Computed values

Nb2TaSi9C12 (space group P31m) was studied in SevenNet-l3i5 (machine-learned potential), where its bulk modulus B equals 192 GPa. Within DFT-PBEsol, a neutral Sc vacancy in ScYO3 (space group C2/m) (30-atom cell, from the pure elements) is found to have a formation energy E_f of 11.79 eV. Within DFT-PBEsol, Y2Sc3InN6 (space group Pm) is found to have a calculated bandgap of 1.01 eV. Within DFT-r2SCAN, Sn substituting for Al in ScAlO3 (space group R3c) (1 in 8) is found to have an energy of substitution of 7.05 eV. Within DFT-PBE, Zr2HfS6 (11-20) (space group P-3m1) (film thickness 7.0 Å) (remark: doubtful: it includes the strain energy of another functional's geometry) is found to have an E_surf of 0.07 J/m2. Within PBE+D3(BJ), a sheet of ordered W0.25Mo0.75S0.25Se1.75 (space group Cm) (1-layer) is found to have an energy of cleavage of 0.56 J/m2. magnesium silicon nitride (space group P3m1) was studied in DFT-PBEsol, where its lattice parameter a equals 3.086 angstrom and its c equals 5.271 angstrom. NbNaSeS (11-20) (space group P-6m2) (film thickness 5.1 Å) was studied in DFT-PBE (remark: doubtful: it includes the strain energy of another functional's geometry), where its E_surf equals 0.95 J/m2. Within DFT-PBEsol, Al9Fe2Ba (space group P6/mmm) is found to have a ΔHf of -0.34 eV/atom. Within DFT-PBEsol, NiRu (space group R-3m) is found to have a ΔHf of 0.17 eV/atom. cupric oxide (101) (space group P42/mmc) (film thickness 10.1 Å) was studied in BLYP+U, where its workfunction equals 5.51 eV. Experimentally, CuO (tenorite, C2/c) has a work function of 5.3 eV. Within PET-OMAD-S (machine-learned potential), a neutral Y_Sc center in ordered YSc0.5In0.5N2 (space group I-4m2) (32-atom host supercell, chemical potentials taken from the elemental phases) is found to have a formation energy E_f of 0.22 eV. Within DFT-PBEsol, ordered In0.5Ga0.5P0.5Sb0.5 (11-20) (space group P3m1) (film thickness 4.2 Å) is found to have an IP of 5.27 eV. Within PBE0, Te substituting for I (11-fold site) in BaI2 (space group P-62m) (16.7% Te) (remark: doubtful) is found to have a calculated widest gap in the density of states around EF of 1.840 eV. NiPdGe2 (space group Pmn21) was studied in DFT-PBEsol, where its mean density of states in a window of roughly ±0.4 eV centred on EF equals 0.309 states/eV per atom. CoTa2 (space group I4/mcm) was studied in DFT-PBE, where its average volume per atom equals 15.6 Å³ per atom. Experiment gives it a volume of 15.49 Å³/atom (diffraction). Within rigid-ion Morse (force field), ordered Sn0.5Si0.5O2 (space group P21) (remark: doubtful: it relaxed to a cell whose proportions differ from the given one's by over 8%) is found to have an average volume per atom of 14.5 Å³ per atom. Within DFT-PBEsol, a neutral Ga vacancy in Ga2Al2SnO8 (space group C2/m) (39-atom cell) is found to have a calculated widest gap in the density of states around EF of 2.747 eV and a calculated energy of the lowest unoccupied state relative to the highest occupied state of 0.000 eV. WGeSi (001) (space group Cmcm) (film thickness 4.6 Å) was studied in DFT-PBE, where its calculated bandgap equals 0.00 eV. A sheet of SnPbO2 was studied in DFT-PBEsol, where its ΔHf equals -1.19 eV/atom. The (11-20) surface of wurtzite GaAs (space group P63mc) (8.0 Å film) was studied in DFT-HSE06, where its IP equals 5.58 eV. In the lab, GaAs (F-43m) shows an ionisation energy of 5.5 eV (photoemission threshold). Within DFT-PBEsol, a sheet of Nb3MoO8 (remark: doubtful: the cell and its end members may not have kept one structure) is found to have a mixing energy relative to isostructural MoO2 and NbO2 sheets of 3.929 meV per atom. Within DFT-r2SCAN, a neutral V_In center in SnInAuPd3 (space group P3m1) (supercell size: 36 atoms) is found to have a mean density of states in a window of roughly ±0.4 eV centred on EF of 0.409 states/eV per atom. Within HSE06@PBE, a neutral V_Se center (site 2 of 3) in ordered InSe0.75S0.25 (space group P3m1) (supercell size: 32 atoms) is found to have a calculated widest gap in the density of states around EF of 0.853 eV and a calculated energy of the lowest unoccupied state relative to the highest occupied state of 0.853 eV.